Calculated properties

Task: estimate the rSCAN result for CsNaTe (space group F-43m, No. 216).
Answer: mean atomic volume 48.9 Å³ per atom

Task: estimate the r2SCAN+SOC result for BHfSTi (space group P6_3mc, No. 186).
Answer: mean atomic volume 14.6 Å³ per atom

Task: estimate the PET-MAD-S 1.6 (machine-learned potential) result for ordered PbGe0.25Sn0.75 (space group Amm2, No. 38) (-1.6% (010) biaxial strain).
Answer: mean atomic volume 36.0 Å³ per atom

Q: What does MACE-MPA-0 (machine-learned potential) give for hcp Zn (space group P63/mmc) (started as hcp)?
A: The mean atomic volume is 15.2 Å³ per atom.
In the lab, it shows a volume of 15.21 Å³/atom (diffraction).

Q: What does DFT (PBEsol) give for BaGe2Mg2 (space group Fmmm, No. 69)?
A: The mean atomic volume is 24.2 Å³ per atom.
In experiments on BaGe2Mg2 (I4/mmm), the volume is 24.71 Å³/atom (diffraction).

Task: estimate the DFT-LDA result for Hf4InB2P (space group P-6m2).
Answer: mean atomic volume 16.6 Å³ per atom

Task: estimate the HSE06 hybrid DFT result for InPdPtSc (space group F-43m, No. 216).
Answer: mean atomic volume 17.5 Å³ per atom

Q: What does r2SCAN meta-GGA give for CuAl2-type NiZr2 (uniaxially strained by +1.5% along [110])?
A: The mean atomic volume is 18.3 Å³ per atom.
In the lab, unstrained NiZr2 (I4/mcm) shows a volume of 18.32 Å³/atom (diffraction).

Task: estimate the r2SCAN meta-GGA result for AgMo3 (space group Cmmm, No. 65).
Answer: mean atomic volume 16.0 Å³ per atom

Q: What does HSE06 hybrid DFT give for BaNi2P2 (space group I4/mmm, No. 139) (remark: doubtful: it relaxed to a cell whose proportions differ from the given one's by over 8%)?
A: The mean atomic volume is 18.5 Å³ per atom.

Task: estimate the MACE-MPA-0 (machine-learned potential) result for MnNi2Sc2Sn (space group P-3m1, No. 164).
Answer: mean atomic volume 16.3 Å³ per atom

Task: estimate the PET-OMAD-S (machine-learned potential) result for Ca3Lu2Rh6Y (space group Cmmm, No. 65).
Answer: mean atomic volume 18.9 Å³ per atom

Task: estimate the r2SCAN meta-GGA result for Ga3AlP2As2 (space group Pmm2) (at 0.5 GPa).
Answer: mean atomic volume 21.4 Å³ per atom

Task: estimate the HSE06 hybrid DFT result for CuO2Sc (space group P-42_1m, No. 113).
Answer: mean atomic volume 10.9 Å³ per atom
Experimentally, CuO2Sc (P63/mmc) has a volume of 12.74 Å³/atom (290 K, diffraction).

Task: estimate the HSE06 hybrid DFT result for C4HfMoSi2 (space group P3m1, No. 156) (+1% (0001) biaxial strain).
Answer: mean atomic volume 12.4 Å³ per atom

Q: What does AM05 give for NaLi2BiI6 (space group R3)?
A: The mean atomic volume is 35.9 Å³ per atom.

Task: estimate the r2SCAN meta-GGA result for rutile NbO2.
Answer: mean atomic volume 11.8 Å³ per atom
When NbO2 (I41/a) is measured, the volume is 11.72 Å³/atom (diffraction).

Q: What does r2SCAN meta-GGA give for ordered ZrCuAgIn0.5Al0.5 (space group P-4m2, No. 115)?
A: The mean atomic volume is 17.2 Å³ per atom.

Task: estimate the DFT (PBEsol) result for Ga4PAs3 (space group R3m).
Answer: mean atomic volume 22.0 Å³ per atom

Task: estimate the r2SCAN meta-GGA result for rock-salt LaO.
Answer: mean atomic volume 17.1 Å³ per atom

Task: estimate the PET-OMAD-S (machine-learned potential) result for CdMg3O4 (space group R-3m).
Answer: mean atomic volume 10.3 Å³ per atom

Q: What does r2SCAN meta-GGA give for La2Al3Sn (space group Pmm2)?
A: The mean atomic volume is 26.3 Å³ per atom.

Q: What does N12-SX give for BiGe2P3Zn2 (space group C2, No. 5)?
A: The mean atomic volume is 22.1 Å³ per atom.

Q: What does r2SCAN meta-GGA give for Al5As3NSb (space group Cm, No. 8)?
A: The mean atomic volume is 20.8 Å³ per atom.

Task: estimate the SOGGA result for As3BiGa4 (space group P-43m, No. 215).
Answer: mean atomic volume 24.5 Å³ per atom

Task: estimate the SCAN+rVV10 result for BaCN2 (space group R-3m, No. 166) (-0.5% (0001) biaxial strain).
Answer: mean atomic volume 20.0 Å³ per atom

Q: What does DFT (PBEsol) give for Al3As2Sb (space group P31m, No. 157)?
A: The mean atomic volume is 24.9 Å³ per atom.

Task: estimate the GAM result for CsNO2 (space group C2).
Answer: mean atomic volume 25.4 Å³ per atom

Task: estimate the r2SCAN+SOC result for TeTi2 (space group P6_3/mmc, No. 194).
Answer: mean atomic volume 20.2 Å³ per atom

Q: What does r2SCAN meta-GGA give for InAl3N4 (space group P3m1)?
A: The mean atomic volume is 11.6 Å³ per atom.

Task: estimate the SOGGA11 result for AsGaIn2Sb2 (space group P-4m2, No. 115).
Answer: mean atomic volume 31.1 Å³ per atom

Q: What does r2SCAN+SOC give for Nb3Ru4Ir (space group I4/mmm)?
A: The mean atomic volume is 15.3 Å³ per atom.